MgZn₂O₃ (P3̄m1) by DFT (PBEsol) → calculated smallest direct gap 1.834 eV; vs experimental value: MgZn2O3 (alloy, P63mc): band gap 3.99 eV (film, optical transmission)